First-principles data

- Nb4CN3 (P-6m2): MACE-MPA-0 (machine-learned potential) volume per atom 11.1 Å^3/atom
- Mg₂ZnO₃ (magnesium zinc oxide) (P3̄m1, trigonal), +3% biaxial strain in the (0001) plane: GW (G0W0@PBEsol) computed Eg 4.85 eV
- willemite-II Si₃N₄ (I4̄3d, cubic): r2SCAN direction-averaged optical dielectric constant 4.386; vs expt.: Si3N4 (amorphous): electronic permittivity 3.8
- Ca3PSb (Pmm2): PET-MAD-S 1.6 (machine-learned potential) volume per atom 34.5 Å^3/atom
- In₆S₂Se₃Te₄ (Cm, monoclinic), on the lattice of Sb6S2Se3Te4: PBE+D3(BJ) ⟨dNN⟩ 2.666 Å, ⟨d⟩ from the In site to its 6 NNs 2.921 Å
- Co₂Ag₂AlAs (cobalt silver aluminum arsenide) (P3m1, trigonal): LDA electronic density of states near the Fermi level (within about 0.2 eV) 0.744 states/eV per atom
- In2NAs (P3m1): PBEsol a-axis length 3.865 Å, c lattice constant 6.579 Å, ρ 6.215 g/cc, ⟨dNN⟩ 2.292 Å, minimum first-shell distance around In 2.164 Å, maximum distance from In to its first-shell neighbors 2.296 Å
- SO₆I₂ (C2/c, monoclinic), +2.25% shear strain between [010] and [100]: PBE+D3(BJ) energy relative to the unstrained structure 1.035 meV per atom, shear stress τ 0.887 GPa
- ordered WSe₁.₂₅S₀.₇₅ (Cm, monoclinic), -1.2% biaxial strain in the (100) plane: HSE06+D3(BJ) computed Eg 1.36 eV
- Ba₂ZrTiO₆ (barium zirconium titanium oxide) (P4/mmm, tetragonal): revTPSS (remark: doubtful) reciprocal of the direction-averaged inverse hole effective mass 1.229 m_0
- cubic PbZrO₃: PBE bulk modulus K 158 GPa; vs expt.: PbZrO3 (Pbam): bulk modulus 102 GPa
- LaLuAl₂O₆ (lanthanum lutetium aluminum oxide) (Imm2, orthorhombic): TPSS computed Eg 4.61 eV
- LaTiO₃ (lanthanum titanium oxide) (P3̄m1, trigonal), at 10 GPa: PBE net spin moment 0.08 μB per atom; vs expt.: LaTiO3 (phase not stated) at ambient pressure: saturation moment per atom 0.0014 μB (4.2 K, weak ferromagnet)
- cubic perovskite KZnF3 (Pm-3m), -0.8% uniaxial strain along [001]: PBE volume per atom 14.0 Å^3/atom; vs expt.: unstrained KZnF3 (Pm-3m): volume 13.29 Å³/atom (diffraction)
- Ga₆Al₂P₇As (P3m1, trigonal), +2.25% biaxial strain in the (0001) plane: GFN1-xTB (tight binding) volume per atom 23.1 Å^3/atom
- CdZnSSe (Pmm2, orthorhombic): PBEsol (remark: doubtful) static relative permittivity 10.3